Calculated properties

molybdenum oxide (MoO$_{3}$) (P2$_{1}$/m, no. 11), nonmagnetic calculation; r2SCAN+rVV10; bulk modulus: 46 GPa
Ba-Rh-Pb compound BaRh$_{3}$Pb$_{5}$ (P6/mmm, no. 191); r2SCAN; shear modulus: 15 GPa; Young's modulus: 41 GPa
Li$_{2}$SrP$_{4}$O$_{12}$ (C2, no. 5); PBEsol; volume: 13.0 Å³ per atom
Ba$_{3}$Au$_{4}$Se$_{4}$F$_{2}$ (Fmmm, no. 69); r2SCAN+rVV10; formation energy: -1.74 eV per atom
chromium vanadium oxide (Cr$_{2}$VO$_{6}$) (P2$_{1}$, no. 4); r2SCAN+U+rVV10; density: 4.81 g/cm³; energy above competing phases: 16 meV/atom; states at Fermi level: 0.06 per eV per atom
KInPo2 (I4/mcm); PBE; volume: 38.5 Å³ per atom
Y-Rh-Al compound YRhAl (Pnma, no. 62); r2SCAN; formation energy: -0.96 eV per atom
iron vanadium oxide (FeVO$_{4}$) (Pnma, no. 62); r2SCAN+U; volume: 12.0 Å³ per atom; vs observed: FeVO4 (Cmcm): volume 11.86 Å³/atom (diffraction)
NaTl2MoF6 (Fm-3m); r2SCANh; largest atomic moment: 1.71 μB; magnetisation: 0.22 T; lead of parallel spins over the best other order: 0.0 meV per magnetic atom
potassium silver bismuth oxide (KAgBi$_{2}$O$_{4}$) (C2/m, no. 12); HSE06; calculated least direct gap: 3.15 eV; density: 6.33 g/cm³; energy above competing phases: 22 meV/atom
gadolinium tungsten boride (GdWB$_{2}$) (Pnma, no. 62); r2SCAN; density: 11.30 g/cm³; cohesive energy: 6.46 eV/atom; states at Fermi level: 0.44 per eV per atom
beta-Ag2Te (P21/c), no spin; r2SCAN+rVV10; volume: 23.1 Å³ per atom; vs observed: Ag2Te (P21/c): volume 22.61 Å³/atom (diffraction)
Re-Co-Be compound Re$_{2}$Co$_{3}$Be (P6$_{3}$/mmc, no. 194), nonmagnetic calculation; r2SCAN; shear modulus: 183 GPa; Young's modulus: 463 GPa
sodium iron oxide (Na$_{7}$Fe$_{3}$O$_{10}$) (C2/m, no. 12); r2SCAN+U; density: 3.71 g/cm³
MnSiF$_{6}$ (Fm-3m, no. 225); r2SCAN; energy above competing phases: 15 meV/atom
Fe-Co compound Fe$_{2}$Co$_{3}$ (R-3m, no. 166); r2SCAN; largest atomic moment: 2.89 μB; size of the spin polarisation at Fermi level: 65 %; lead of parallel spins over the best other order: 218 meV per magnetic atom